Computed values

CuHfGe [P4/nmm, #129] / DFT-r2SCAN / mean atomic volume: 15.8 Å3/atom
AuRb [P-6m2, #187] / DFT-HSE06 / mean atomic volume: 45.0 Å3/atom; vs observed: AuRb (Pm-3m): volume 34.64 Å³/atom (diffraction)